Crystal  Symmetry  Case  experiment  Theory  Result
BLiO₂  C222, no. 21  -  BLiO2 (P21/c): optical gap 7.56 eV (vacuum-UV transmission cutoff); BLiO2 (phase not stated): density 2.18 g/cm³ (298 K, monoclinic)  HSE06  calculated lowest direct bandgap 9.23 eV; ρ_calc 2.95 g/cm3; E_compound − E_competing phases 85 meV per atom
FeScO2(OH)2  Cc  -  -  r2SCAN+U  calculated lowest direct bandgap 2.98 eV
COSc₂  R-3m, no. 166  -  -  HSE06  calculated lowest direct bandgap 0.97 eV
SrPa2O6  P-31m  -  -  HSE06  calculated lowest direct bandgap 5.42 eV
AgO₆Pb₂Re  P-1, no. 2  -  -  HSE06  calculated lowest direct bandgap 3.23 eV
Rb₂Sb₃Tl  R3m, no. 160  -  -  HSE06  calculated lowest direct bandgap 1.02 eV
ClCoLiS  I2₁2₁2₁, no. 24  -  -  r²SCAN  calculated lowest direct bandgap 1.42 eV
C₁₅F₂Tl₂  P1, no. 1  -  -  HSE06  calculated lowest direct bandgap 0.17 eV
HgPdSc₂Sn₂  R3m, no. 160  -  -  HSE06  calculated lowest direct bandgap 1.23 eV; ρ_calc 7.70 g/cm3; E_compound − E_competing phases -32 meV per atom
Cl₆I₂TcTi  Cmmm, no. 65  -  -  HSE06  calculated lowest direct bandgap 1.00 eV
F₄MgSr  Cmc2₁, no. 36  -  F4MgSr (Cmcm): density 3.9 g/cm³ (X-ray density, X-ray powder diffraction)  HSE06  calculated lowest direct bandgap 9.07 eV; ρ_calc 3.85 g/cm3; E_compound − E_competing phases 22 meV per atom
Ag₃F₁₂La  Im-3, no. 204  -  -  r²SCAN  calculated lowest direct bandgap 2.07 eV
KCo2O3  Cm  -  -  r2SCAN+U+rVV10  calculated lowest direct bandgap 0.74 eV
AtF₆Tl  R-3, no. 148  -  -  HSE06  calculated lowest direct bandgap 5.65 eV
cubic BaCl2  Fm-3m  no spin  -  r²SCAN  calculated lowest direct bandgap 6.08 eV
AgLu₃S₇Si  P6₃, no. 173  -  -  r2SCANh  calculated lowest direct bandgap 3.16 eV; ρ_calc 6.18 g/cm3; E_compound − E_competing phases 71 meV per atom
C₂F₅Si  P1, no. 1  -  -  r2SCAN+rVV10  calculated lowest direct bandgap 0.73 eV
Co₄Cs₃O₈  P2, no. 3  -  -  r2SCAN+U  calculated lowest direct bandgap 1.42 eV
Ni2FeO6  P-31m  -  -  r2SCAN+U  calculated lowest direct bandgap 1.49 eV
FeF3  R-3  -  FeF3 (D0_12, R-3c): density 3.52 g/cm³  HSE06  calculated lowest direct bandgap 5.24 eV; ρ_calc 2.89 g/cm3
BaBiHgK  F-43m, no. 216  -  -  PBE  calculated lowest direct bandgap 0.96 eV
Be₃CuK₂P₃  P6₃mc, no. 186  -  -  r2SCAN+rVV10  calculated lowest direct bandgap 1.39 eV
BiCdTe₃Tl  Cmcm, no. 63  -  -  HSE06  calculated lowest direct bandgap 1.37 eV
AlC₄NSi₄  R3m, no. 160  -  -  HSEsol  calculated lowest direct bandgap 4.02 eV; E_compound − E_competing phases 27 meV per atom
BiCl₂LaO₂  Imma, no. 74  -  -  r2SCANh  calculated lowest direct bandgap 5.36 eV; ρ_calc 6.47 g/cm3; E_compound − E_competing phases -20 meV per atom
Ge₂O₆Si  P4₂/mnm, no. 136  -  -  HSE06  calculated lowest direct bandgap 4.73 eV
Bi₂O₂S  I4/mmm, no. 139  -  -  LDA  calculated lowest direct bandgap 1.65 eV
Ca3In2Si3O12  Ia-3d  -  -  HSE06  calculated lowest direct bandgap 5.66 eV; ρ_calc 4.43 g/cm3; E_compound − E_competing phases -4 meV per atom
CsGdTe₃Zn  Cmcm, no. 63  -  band gap 2.12 eV (orthorhombic, approximate)  r²SCAN  calculated lowest direct bandgap 1.77 eV
Cr₂CsS₅Sc  C2/m, no. 12  -  -  PBE  calculated lowest direct bandgap 0.80 eV
Zn3PBr3  Pm  -  -  HSE06  calculated lowest direct bandgap 2.76 eV
ILuO₄Y₂  Cmc2₁, no. 36  -  -  HSE06  calculated lowest direct bandgap 5.58 eV; ρ_calc 6.47 g/cm3; E_compound − E_competing phases 35 meV per atom